Calculated properties

With HSE06+D3, we obtain for VTcCl6 (C2) a calculated minimum direct band gap of 1.76 eV and a mass per unit volume of 3.44 g/cm³.
Calculations on CoMnFeO4 (P4122) with r²SCAN+U yield a maximum atomic magnetic moment μ_max of 3.74 μ_B, a saturation magnetisation μ_0M_s of 0.31 T and a magnetic energy difference ΔE = E_other − E_FM (lowest-energy other order) of -157 meV per magnetic atom.
With DFT (PBEsol), we obtain for HgZnGeS4 (I-4) a mass per unit volume of 4.91 g/cm³.
With r²SCAN+rVV10, we obtain for Sr2Ca (P-3m1) a formation energy per atom of 0.01 eV atom⁻¹.
Calculations on Rb7Pd6PtF21 (R-3) with r²SCAN linear response, Monte Carlo yield a Néel temperature from linear-response theory of 777 K.
With an optimally tuned hybrid with spin-orbit coupling, we obtain for RbPF6 (P63/mmc) a calculated E_g of 14.34 eV.
With r²SCAN+rVV10 fit to orders, mean field, we obtain for ferric arsenate (FeAsO4) (I41md) (transition: Néel) a Néel temperature in the mean-field approximation from a fit to the energies of magnetic configurations of 449 K.
Calculations on BaMn2O3 (Immm) with r²SCAN+U fit to orders, Monte Carlo yield a T_N (fit to magnetic configurations) of 132 K. When it is measured, the Néel temperature is 184 K (from the heat capacity, on a single crystal).